DFT results

At the PBEsol level, PdBaP (space group P63/mmc) (in the unit cell of BaCuP) shows a resistivity at 300 K of 34.0 μΩ cm.
According to r2SCAN, NiIrScY (space group F-43m) has a resistivity at 300 K of 8.3 μΩ cm.
At the PBEsol level, SnHf2Mg (space group P4/mmm) shows a resistivity at 300 K of 24.9 μΩ cm.
At the PBEsol level, CuInSb (space group F-43m) (in the unit cell of AgCuSb) shows a resistivity at 300 K of 7.0 μΩ cm.
According to r2SCAN, delafossite PdCoO2 (space group R-3m) (+2.4% shear strain between [11-20] and [1-100]) has a resistivity at 300 K of 4.9 μΩ cm. Measurements on unstrained PdCoO2 (R-3m) find a resistivity of 1070 μΩ cm (single crystal, along c, 300 K).
According to r2SCAN, BaCaZnCd (space group F-43m) (on the lattice of BaCaZnIn) (remark: doubtful) has a resistivity at 300 K of 55.3 μΩ cm.
At the PBEsol level, Sc4CS3 (space group Cmmm) shows a resistivity at 300 K of 22.9 μΩ cm.
At the r2SCAN level, ScInZr2C4 (space group Cmmm) shows a resistivity at 300 K of 35.7 μΩ cm.